When MnNbO4 (Cmmm) is calculated with PBEsol (remark: not the ground state; without LO-TO splitting), the highest zone-center phonon frequency is 739 cm⁻¹.

When an isolated sheet of ordered In0.5Ga0.5Se is calculated with LDA (remark: doubtful), the ionization potential is 6.22 eV.

In experiments on In0.5Ga0.5N (alloy, wurtzite, P63mc), the band gap is 1.75 eV (film, 295 K, optical absorption). When InGaN2 (Ima2) is calculated with HSE06@PBE, the theoretical band gap is 1.09 eV.

When GeZrO3 (Pm-3m) is calculated with vdW-DF-cx, the Poisson's ratio (Hill average) is 0.318, the longitudinal speed of sound in a polycrystal is 7.161 km/s, the transverse speed of sound in a polycrystal is 3.700 km/s and the elastic Debye temperature is 514.3 K.

When Ti2W2AlC3 (titanium tungsten aluminum carbide) (P3m1, no. 156) is calculated with PET-OMat-S (machine-learned potential) (remark: without LO-TO splitting), the highest zone-center phonon frequency is 694 cm⁻¹.

When VCr3Si4 (vanadium chromium silicide) (R3, no. 146) is calculated with LDA, the volume is 11.8 Å³ per atom.

We ran vdW-DF-cx on Ta2MoO8 (Cmmm) and found that its formation energy is -2.63 eV per atom.

We ran PET-MAD-S 1.6 (machine-learned potential) on Pb4Ge5C (R3m, no. 160) and found that its formation energy is 0.59 eV per atom.